First-principles data

Within PET-OMat-S (machine-learned potential), Ba2CuTe3 (P-6) is found to have a volume of 49.7 Å³ per atom.

Within PBE, BaSrTbTaO6 (F-43m) is found to have a volume of 15.4 Å³ per atom.

An atomically thin sheet of PbMnCl2I2 was studied in r2SCAN, where its ionization potential equals 6.30 eV.

rutile (TiO2) was studied in PBE, where its computed smallest direct gap equals 1.913 eV. Experimentally, it has a smallest direct gap of 3.2 eV (rutile).

Hf3Zr3CN5 (P2/m) was studied in r²SCAN+rVV10, where its density of states within about 0.4 eV of the Fermi level equals 0.284 states/eV per atom.

Within PBEsol, ZnPtF6 (R-3) (-1% uniaxial strain along [11-20]) (remark: doubtful) is found to have a hole mass (harmonic mean over directions) of 3.177 m_e.

Mo3S4Se2 (P3m1) (on the lattice of Hf3S4Se2) was studied in SCAN (remark: doubtful), where its density of states within about 0.2 eV of the Fermi level equals 0.633 states/eV per atom.

Within HSE06@PBE, Sn2Ge2Se3Te (Pm) (+3.38% shear strain between [010] and [001]) is found to have a computed band gap of 0.99 eV.

Ba2Sr2V3O10 (Fmm2) was studied in PBE+U, where its largest spin moment on one atom equals 1.000 μB.

YLuO3 (P-3m1) (+0.5% biaxial strain in the (0001) plane) was studied in HSE06@PBE, where its computed band gap equals 6.07 eV.

Au10InBi (C2) (-0.5% biaxial strain in the (100) plane) was studied in PBE, where its volume equals 19.5 Å³ per atom.

Within PBE, ScAlN2 (P4/mmm) (+1% biaxial strain in the (001) plane) is found to have a volume of 10.3 Å³ per atom.

Co2ZrPt2 (I4/mmm) was studied in MACE-MPA-0 (machine-learned potential), where its lowest optical phonon at the zone centre (negative if imaginary) equals 78.09 cm⁻¹.

Within PBE+U, V4TlO8 (P1) is found to have a volume of 12.1 Å³ per atom.

β-Si3N4 (P63/m) (started as P63/m) was studied in r2SCAN, where its computed smallest direct gap equals 5.130 eV. Experiment gives Si3N4 (Fd-3m) a band gap of 4.85 eV (powder, soft X-ray emission and absorption).

GaLuO3 (R3) was studied in PBEsol (remark: doubtful), where its computed band gap equals 3.08 eV.

Within rSCAN, HfZr2TiO8 (Pmm2) is found to have a computed band gap of 2.14 eV.

Pb3S2Se (Immm) was studied in PBEsol, where its formation energy equals -0.54 eV per atom.

Within PBE, Hf2Ni2Sn (P4/mbm) (-1% uniaxial strain along [001]) is found to have a density of states within about 0.2 eV of the Fermi level of 0.446 states/eV per atom, an energy relative to the unstrained cell of 0.654 meV/atom and a uniaxial stress, positive in tension of -1.192 GPa.

HfZrTiN3 (P3m1) (-2.4% biaxial strain in the (0001) plane) was studied in r2SCAN, where its density of states within about 0.2 eV of the Fermi level equals 0.331 states/eV per atom, its energy relative to the unstrained cell equals 19.62 meV/atom and its mean in-plane stress, positive in tension equals -12.20 GPa.

TaNb6Co6C8 (P6/m) was studied in PBE, where its lattice constant a equals 9.553 Å and its lattice constant c equals 3.010 Å.

Within rev-vdW-DF2, Sn8C7Ge (P3m1) (-0.8% biaxial strain in the (0001) plane) is found to have a lattice constant a of 3.604 Å, a lattice constant c of 24.74 Å, a density of 6.601 g/cm³, a mean distance to the nearest neighbour of 2.226 Å, a shortest distance from C to its first shell of neighbours of 2.196 Å and a longest distance from C to its first shell of neighbours of 2.218 Å.

Within PBE, Mn2Rh7Cu19 (P4/mmm) is found to have a largest spin moment on one atom of 3.690 μB.

Within PBEsol, PtCuAl (I4mm) (at 9 GPa) is found to have a change in volume of -4.567 %.

Within PBEsol, NaCl-type AgI is found to have a bulk modulus of 47 GPa. In the lab, AgI (Fm-3m) shows a bulk modulus of 26 GPa (B1, 298 K, high-pressure phase, extrapolated to zero pressure, Birch-Murnaghan fit with K0' assumed 5.4, high-pressure X-ray diffraction).

TlPbI3 (Cmcm) was studied in PBEsol, where its mean electron effective mass equals 0.35 electron masses.

WPtSe4 (Pmn21) was studied in rev-vdW-DF2, where its volume equals 21.3 Å³ per atom.

Within PBE, MnMg4S5 (P3m1) is found to have a net magnetic moment of 0.50 μB per atom.

Within PBE, Ni3Fe (Pmmn) (+2% biaxial strain in the (001) plane) is found to have a volume of 11.4 Å³ per atom. Measurements on unstrained Ni3Fe (Pm-3m) find a volume of 11.14 Å³/atom (diffraction).

Ga2B2N3As (Pmm2) (on the lattice of Al2B2N3As) was studied in PBE0, where its computed smallest direct gap equals 2.631 eV.

Cu2CdSnO4 (P-3m1) (-1% uniaxial strain along [1-100]) was studied in PBEsol, where its volume equals 14.4 Å³ per atom.

Sc3PbC (Pm-3m) was studied in PBEsol, where its density of states within about 0.2 eV of the Fermi level equals 0.499 states/eV per atom.